Computed values

Formula & Space group & Theory & Atomic volume [Å3/atom] & experiment \\
\hline
bütschliite K$_2$CaC$_2$O$_6$ & - & r²SCAN & 13.7 & volume = 13.83 Å³/atom (diffraction) \\
MgSO$_4$·4H$_2$O & P1, #1 & r2SCAN+rVV10 & 8.5 & MgH8SO8 (P21/c): volume = 8.84 Å³/atom (diffraction) \\
Ni$_2$NbTaB$_2$ & Pmc2$_1$, #26 & PBE & 11.1 & - \\
YBS$_3$ & R-3c, #167 & r²SCAN & 22.1 & - \\